SiH$_3$(NH$_2$) in Cmc2$_1$, orthorhombic; HSE06 hybrid DFT; calculated bandgap: 5.89 eV
Sb$_2$Te$_2$Se in P2$_1$/m, monoclinic; r2SCAN+rVV10; volume per atom: 32.0 Å³ per atom [measured: Sb2Te2Se (R-3m): volume 30.32 Å³/atom (302 K, diffraction)]
Ni₂ScRuO₆ in #146, transition: Curie; r2SCAN linear response, mean field; linear-response mean-field estimate of the Curie point: 626 K
NiSeI in P3m1, trigonal; r2SCAN+rVV10; calculated density: 6.50 g/cm³; E$_{hull}$ (compound itself excluded from the hull): 182 meV atom⁻¹; cohesive energy: 3.18 eV/atom; density of states at the Fermi level: 0.56 per eV per atom
AcICl$_3$ in P2$_1$, monoclinic; HSE06 hybrid DFT; calculated bandgap: 2.57 eV
NaRh6Ge4 in P-6m2; r2SCAN meta-GGA; volume per atom: 15.3 Å³ per atom
NaAlSiS$_4$ in I$\bar{4}$, tetragonal; HSEsol; calculated bandgap: 4.44 eV
Ba$_4$MnO$_5$ in Pmmn, orthorhombic; r2SCAN+U; net spin moment: 0.00 μB/atom
Tl2PbCr2O8 in R-3m; r2SCAN+rVV10; volume per atom: 15.4 Å³ per atom
RbNiF$_4$ in P4/mmm, tetragonal; r2SCAN+U; E$_{hull}$ (compound itself excluded from the hull): 68 meV atom⁻¹
Cs$_2$GeBr$_4$ in I4/mmm, tetragonal; r2SCAN meta-GGA; volume per atom: 39.2 Å³ per atom
CaGaSiN3 in Cc; HSE06 hybrid DFT; net spin moment: 0.00 μB/atom
Ag$_2$RuNbO$_6$ in R$\bar{3}$, rhombohedral; r2SCAN meta-GGA; maximum on-site magnetic moment: 1.36 Bohr magnetons; energy of the lowest non-ferromagnetic order relative to the ferromagnetic state: -150 meV per magnetic atom
AgCu$_3$TiS$_4$ in P$\bar{4}$3m, cubic; r2SCAN+rVV10; net spin moment: 0.00 μB/atom
Li$_2$Ba$_2$BeSi$_5$O$_{14}$ in P2$_1$, monoclinic; r2SCAN meta-GGA; volume per atom: 12.3 Å³ per atom
AgBiSeI$_2$ in Cmcm, orthorhombic; r2SCAN+rVV10; calculated density: 7.02 g/cm³; cohesive energy: 2.63 eV/atom